Computed values

Crystal, Space group, System, Functional, Remark, Result, lab value
TbNiSi₂, Cmcm, cell parameters taken from LaNiSi₂, PBE, -, mean distance to the nearest neighbour 2.535 Å; mean distance from the Tb site to its 15 nearest neighbours 3.200 Å, -
cubic antiperovskite Fe₃ZnC, -, "+1.6% (001) biaxial strain, out-of-plane dimension fixed", PBE, -, mean distance to the nearest neighbour 2.065 Å; shortest distance from C to its first shell of neighbours 1.892 Å; longest distance from C to its first shell of neighbours 1.922 Å, -
In₂GaAs₃, Cc, +3% shear deformation between [001] and [010], PBE, -, mean distance to the nearest neighbour 2.556 Å; shortest distance from Ga to its first shell of neighbours 2.495 Å; longest distance from Ga to its first shell of neighbours 2.531 Å, -
ordered MnSe₀.₅Te₀.₅, C222, "under uniaxial strain of +2% in the [001] direction, other dimensions fixed", PBEsol, -, mean distance to the nearest neighbour 2.529 Å; shortest distance from Te to its first shell of neighbours 2.664 Å; longest distance from Te to its first shell of neighbours 2.664 Å, -
Sc₂AlN₃, P-3m1, "under uniaxial strain of +3% in the [1-100] direction, other dimensions fixed", PBEsol, -, mean distance to the nearest neighbour 2.164 Å; shortest distance from Sc to its first shell of neighbours 2.219 Å; longest distance from Sc to its first shell of neighbours 2.242 Å, -
Ti₃Si₃N₈, P-6, cell parameters taken from Ge₃Si₃N₈, PBEsol, -, mean distance to the nearest neighbour 1.762 Å; mean distance from the Ti site to its 4 nearest neighbours 1.869 Å, -
Bi₃Sb₅, R3m, +2.25% shear deformation between [0001] and [11-20], PBE, -, mean distance to the nearest neighbour 2.981 Å; shortest distance from Bi to its first shell of neighbours 3.014 Å; longest distance from Bi to its first shell of neighbours 3.044 Å, -
W₃MoS₂Te₆, Pm, "+2% (001) biaxial strain, out-of-plane dimension fixed", PBE+D3(BJ), -, mean distance to the nearest neighbour 2.599 Å; shortest distance from Mo to its first shell of neighbours 2.418 Å; longest distance from Mo to its first shell of neighbours 2.843 Å, -
ordered Si₀.₅Sn₀.₅, C2/c, "+1% (001) biaxial strain, out-of-plane dimension fixed", PBE, -, mean distance to the nearest neighbour 2.522 Å; shortest distance from Si to its first shell of neighbours 2.399 Å; longest distance from Si to its first shell of neighbours 2.649 Å, -
Ba2ZrPbO6, P4/mmm, on the lattice of Ba2TiPbO6, PBE, -, mean distance to the nearest neighbour 2.250 Å; mean distance from the Zr site to its 6 nearest neighbours 2.078 Å, -
ordered Ba₀.₅Sr₀.₅Ga₂, Pmmm, cell parameters taken from BaCaGa₄, PBE, -, mean distance to the nearest neighbour 2.832 Å; mean distance from the Sr site to its 12 nearest neighbours 3.486 Å, -
B-Ta₂O₅, C2/c, -, PBE, doubtful, mean distance to the nearest neighbour 1.910 Å; lattice constant a 12.95 Å, "a = 12.785, b = 4.854, c = 5.528 Å (X-ray powder diffraction, on the paper's own axes)"
TaNbO₅, Pm, "under uniaxial strain of +2% in the [001] direction, other dimensions fixed", PBEsol, -, mean distance to the nearest neighbour 1.928 Å; shortest distance from O to its first shell of neighbours 1.880 Å; longest distance from O to its first shell of neighbours 2.189 Å, -
InFeO₃, P6₃/mmc, +5.4% shear deformation between [0001] and [11-20], LDA, -, mean distance to the nearest neighbour 1.934 Å; shortest distance from O to its first shell of neighbours 1.879 Å; longest distance from O to its first shell of neighbours 1.891 Å, -
WTe₂, -, "sheet, -0.5% in-plane biaxial strain", PBEsol, -, mean distance to the nearest neighbour 2.705 Å; height between the outermost atoms 3.636 Å; shortest distance from Te to its first shell of neighbours 2.705 Å; longest distance from Te to its first shell of neighbours 2.705 Å, -
ZrNbSi2, Pmm2, on the lattice of TiNbSi2, PBEsol, -, mean distance to the nearest neighbour 2.581 Å; mean distance from the Zr site to its 12 nearest neighbours 2.782 Å, -
pyrolusite (MnO₂), -, "-1.5% (001) biaxial strain, out-of-plane dimension fixed", PBEsol, -, mean distance to the nearest neighbour 1.849 Å; shortest distance from Mn to its first shell of neighbours 1.849 Å; longest distance from Mn to its first shell of neighbours 1.855 Å, -
SbO₂, Fm-3m, cell parameters taken from BiO₂, PBEsol, -, mean distance to the nearest neighbour 2.355 Å; mean distance from the Sb site to its 8 nearest neighbours 2.355 Å, -
ordered Ga₀.₇₅Al₀.₂₅N, Pm, "+2% (001) biaxial strain, out-of-plane dimension fixed", PBEsol, -, mean distance to the nearest neighbour 1.941 Å; shortest distance from Ga to its first shell of neighbours 1.954 Å; longest distance from Ga to its first shell of neighbours 1.995 Å, -
CdTiCl6, -, "sheet, +1.6% biaxial strain in its plane", PBEsol, -, mean distance to the nearest neighbour 2.381 Å; height between the outermost atoms 2.764 Å; shortest distance from Cd to its first shell of neighbours 2.614 Å; longest distance from Cd to its first shell of neighbours 2.614 Å, -
MgCd₂Zn₃O₆, C222, +1.5% shear deformation between [100] and [010], PBE, -, mean distance to the nearest neighbour 2.040 Å; shortest distance from Mg to its first shell of neighbours 1.994 Å; longest distance from Mg to its first shell of neighbours 1.996 Å, -
ZnSeCl, P2₁/m, cell parameters taken from ZnSCl, r²SCAN+D3(BJ), -, mean distance to the nearest neighbour 2.395 Å; mean distance from the Se site to its 4 nearest neighbours 2.419 Å, -
Bi₂InSbSe₆, -, sheet, r2SCAN, -, mean distance to the nearest neighbour 2.778 Å; height between the outermost atoms 6.862 Å; lattice constant a 4.075 Å; lattice constant b 7.132 Å; mean distance from the Se site to its first shell of neighbours 2.918 Å, -
Ni₇AuIn₄, P2/m, +4.5% shear deformation between [100] and [010], r2SCAN, -, mean distance to the nearest neighbour 2.561 Å; shortest distance from In to its first shell of neighbours 2.514 Å, -